First-principles data

intermetallic SrZrPd$_{4}$Ga$_{4}$ (space group P4mm, no. 99) by PBEsol (remark: doubtful: it includes the strain energy of another functional's geometry) => formation energy per atom -0.63 eV per atom
Ba2CaWS6 (space group I4/m), +2% biaxial strain in the (100) plane by CHGNet 0.3.0+D3(BJ) (machine-learned potential) => elastic strain energy 2.739 meV per atom, average in-plane stress (tensile positive) 0.863 GPa
intermetallic LiCdAuSn (space group F-43m, no. 216) by r²SCAN+D3(BJ) => formation energy per atom -0.27 eV per atom
neodymium nickel oxide Nd$_{2}$NiO$_{4}$ (space group Fmmm, no. 69), at 10 GPa by CHGNet 0.3.0 (machine-learned potential) => mean atomic volume 12.5 Å³/atom [experimental value: Nd2NiO4 (Cmce) at ambient pressure: volume 13.04 Å³/atom (diffraction)]